Mg3Zn4O7 (R3m), +3% biaxial strain in the (0001) plane
functional: r2SCAN
calculated smallest direct gap: 1.709 eV

Ti2InC MAX phase
functional: r2SCAN
density: 6.156 g/cm³
mean distance to the nearest neighbour: 2.347 Å
lattice constant a: 3.132 Å
lattice constant c: 14.14 Å
mean distance from the C site to its 6 nearest neighbours: 2.122 Å
measured: density = 6.19 g/cm³ (X-ray diffraction), a = 3.134, c = 14.077 Å (polycrystal, X-ray diffraction)